DFT results

Q: What does PBE+D3(BJ) give for trigonal ordered Hf0.5Zr0.5S2 [P-3m1] ((0001) in-plane biaxial strain of +2.4%, no out-of-plane cell relaxation)?
A: The mean nearest-neighbour (NN) spacing is 2.566 Å, the distance from zirconium to the closest atom in its first coordination shell is 2.572 Å and the maximum distance from Zr to its first-shell neighbors is 2.572 Å.

Task: estimate the DFT (PBE) result for Ga2O3 [R-3].
Answer: calculated minimum direct energy gap 2.461 eV
Measurements on Ga2O3 (β, monoclinic, C2/m) find a smallest direct gap of 4.76 eV.

Task: estimate the DFT (PBEsol) result for Ba2LaSbO6 [Fm-3m].
Answer: calculated bandgap energy 4.07 eV

Q: What does PET-MAD-S 1.6 (machine-learned potential) give for monoclinic NaOH [P21/m] (+1% biaxial strain in the (001) plane)?
A: The average volume per atom is 10.3 Å^3/atom.
Experiment gives unstrained NaOH (P21/m) a volume of 10.98 Å³/atom (diffraction).

Task: estimate the PET-OMAD-S+D3(BJ) (machine-learned potential) result for Mo2Se3Te [P3m1] (-2% biaxial strain in the (0001) plane).
Answer: softest optical mode frequency at q = 0 (negative if unstable) 33.48 cm^-1

Q: What does GLLB-SC give for tetragonal Si2CGe [I-42d]?
A: The average electron effective mass is 0.25 m_e.

Task: estimate the DFT (PBE) result for cubic Zn3Ni2Si [Fd-3m] (6 GPa).
Answer: average volume per atom 12.4 Å^3/atom

Q: What does DFT (PBE) give for B2 NbRu [Pm-3m]?
A: The average volume per atom is 15.9 Å^3/atom.
Measurements on it find a volume of 16.14 Å³/atom (diffraction).

Q: What does DFT (PBEsol) give for trigonal ordered Sn0.5Si0.5C [P3m1] (ε_[1-100] = -1.5%, uniaxial)?
A: The average electron effective mass is 0.39 m_e.

Q: What does DFT (PBE) give for monoclinic ordered Cd0.5Zn0.5S [Cm] (shear strain of +3.6% between the [100] and [010] directions)?
A: The hole effective mass m_h* harmonically averaged over directions is 0.407 m_e.

Task: estimate the PET-MAD-S 1.6 (machine-learned potential) result for tetragonal In2LuGe [P4/mmm].
Answer: softest optical mode frequency at q = 0 (negative if unstable) -43.47 cm^-1

Q: What does SCAN give for tetragonal NiPtCo2Fe2 [P4mm] (biaxial ε_∥ = +3.6%, (001) plane)?
A: The N(E) within ~0.2 eV of E_F is 0.549 states/eV per atom, the DOS spin polarization near E_F is -47.70 % and the maximum local spin moment is 3.037 Bohr magnetons.